First-principles data

Task: estimate the PW91 result for ZrSiC2 (space group P3m1) (+2.4% uniaxial strain along [11-20]) (remark: doubtful).
Answer: electron band mass 0.30 m_e

Q: What does DFT (r2SCAN) give for BN (space group Fmm2) (+1% biaxial strain in the (010) plane)?
A: The computed electronic band gap is 3.87 eV.
Experimentally, unstrained BN (phase not stated) has a band gap of 5.8 eV (298 K).

Task: estimate the DFT (PBEsol) result for BaSrF4 (space group P4/mmm).
Answer: ρ 4.742 g/cm3, average distance from each atom to its closest neighbor 2.547 Å, mean separation ⟨d⟩ between strontium and its 8 closest neighbors 2.531 Å and mean separation ⟨d⟩ between barium and its 8 closest neighbors 2.625 Å

Task: estimate the PET-OMAD-S (machine-learned potential) result for Ru2CaGe2 (space group I4/mmm).
Answer: average volume per atom 17.7 Å^3/atom

Task: estimate the DFT (PBEsol) result for rock salt LaSe (+1.5% (001) biaxial strain).
Answer: computed electronic band gap 0.00 eV
In the lab, unstrained LaSe (NaCl type, Fm-3m) shows a band gap of 0 eV (a metal, no gap).

Q: What does hybrid DFT (HSE06) give for In3AlP4 (space group P3m1)?
A: The computed electronic band gap is 1.98 eV.
Experiment gives In3AlP4 (alloy, P63mc) a band gap of 2.05 eV (nanostructure, 300 K, cathodoluminescence).

Task: estimate the SCAN result for Ru (space group Fm-3m).
Answer: average volume per atom 13.2 Å^3/atom
Experiment gives Ru (P63/mmc) a volume of 13.57 Å³/atom (diffraction).

Task: estimate the hybrid DFT (HSE06) result for TaRuSb (space group F-43m).
Answer: computed electronic band gap 1.32 eV